Computed values

formula	space group	measured	functional	V/N [A^3/atom]
VP5O15	Pc	-	r2SCAN+rVV10	13
FrAuSe2	P4/mbm, #127	-	r2SCAN+rVV10	33
C14H14Br2O2Se	P-1, #2	-	r2SCAN+rVV10	11
Cu6MnO8	Fm-3m, #225	-	r2SCAN+U	12
La5Ge4	Pnma	volume 28.46 Å³/atom (diffraction)	r2SCAN meta-GGA	29
Fe4Ni	I4/m, #87	-	r2SCAN meta-GGA	12
CaLa4Ag5	P4/mmm	-	r2SCAN meta-GGA	27
NaTlCO3	C2/m, #12	-	r2SCAN meta-GGA	14